{"compound": "Cd3Sn3Bi2AsSb3", "space_group": "Cm", "method": "PET-OMAD-S (machine-learned potential)", "incompressibility [GPa]": 38}
{"compound": "PdAgC2", "space_group": "P63/mmc", "method": "MACE-MPA-0 (machine-learned potential)", "remark": "doubtful: it relaxed to a cell whose proportions differ from the given one's by over 8%", "lowest Γ-point phonon frequency excluding acoustic modes (imaginary reported as negative) [cm-1]": 30.92}
{"compound": "AgCuZnSiSe4", "space_group": "I-4", "system": "-0.5% biaxial strain in the (100) plane", "method": "PBEsol", "lowest Γ-point phonon frequency excluding acoustic modes (imaginary reported as negative) [cm-1]": 43.50}
{"compound": "HfZr2N", "space_group": "C2", "system": "[100] axis strained uniaxially by -1%", "method": "MACE-MPA-0 (machine-learned potential)", "elastic strain energy [meV/atom]": 0.924, "stress along the uniaxial loading direction (positive for tension) [GPa]": -1.644}
{"compound": "NaInSnF6", "space_group": "P312", "method": "HSE06", "formation energy [eV atom⁻¹]": -2.5}
{"compound": "Au2CuSbSe4", "space_group": "I-42m", "system": "under 0.5 GPa pressure", "method": "r2SCAN", "electronic density of states near the Fermi level (within about 0.2 eV) [states/eV per atom]": 0.418}
{"compound": "LaGaSe2", "space_group": "Pmn21", "method": "HSE06", "lattice constant a [angstrom]": 4.326, "unit-cell parameter b [angstrom]": 7.809, "lattice parameter c [angstrom]": 5.894, "density ρ [g/cm3]": 6.115, "mean nearest-neighbour distance [angstrom]": 2.731}
{"compound": "HfSn2Se6", "space_group": "R-3", "system": "+3.6% uniaxial strain along [11-20]", "method": "rev-vdW-DF2", "calculated E_gap [eV]": 0.0}
{"compound": "MgScCu4", "space_group": "F-43m", "system": "[111] axis strained uniaxially by +2%", "method": "r2SCAN", "calculated E_gap [eV]": 0.0}
{"compound": "Heusler NbNi2Sn", "method": "PBEsol", "volume [Å³ per atom]": 14, "experiment": "volume 14.74 Å³/atom (diffraction)"}
{"compound": "SrCu3Ag2", "space_group": "P6/mmm", "method": "SevenNet-0 (machine-learned potential)", "volume [Å³ per atom]": 19}
{"compound": "CsAgF5", "space_group": "C2/m", "system": "in the FrAgF5 lattice", "method": "r2SCAN", "lowest Γ-point phonon frequency excluding acoustic modes (imaginary reported as negative) [cm-1]": 45.53}